First-principles data

optB88-vdW predicts that MnCo3 [#221] (remark: doubtful) has a volume of 10.3 Å³ per atom.

GW (G0W0 from PBEsol) gives barium zirconium oxide [#140] (ε_[001] = -1.5%, uniaxial) a calculated smallest direct gap of 4.750 eV. When unstrained BaZrO3 (cubic perovskite, Pm-3m) is measured, the smallest direct gap is 4.89 eV (UV-visible transmittance).